compound & symmetry & theory & result & expt. \\
\hline
In2PAs & No. 166 & sX-LDA & calculated band gap 0.51 eV & - \\
CsLiHg4Bi2 & No. 156 & MACE-MPA-0 (machine-learned potential) & c44 1.66 GPa; Voigt-Reuss-Hill Poisson ratio ν_VRH 0.406; aggregate compressional wave velocity VP 1.308 km/s; S-wave velocity of the polycrystalline material 0.521 km/s; θD^el 54.27 K & - \\
ferberite (iron tungstate) & No. 13 & optB88-vdW & density of states N(E) averaged over approximately EF ± 0.4 eV 0.508 states/eV per atom; spin polarisation in the vicinity of the Fermi level -99.73 %; largest on-site spin moment 3.561 μB & ordered moment = 4.75 μB (for Fe, at 30 K, by neutron diffraction, on a powder) \\
C24H15F6O8SbS8 & No. 2 & rVV10 & K0 19 GPa & - \\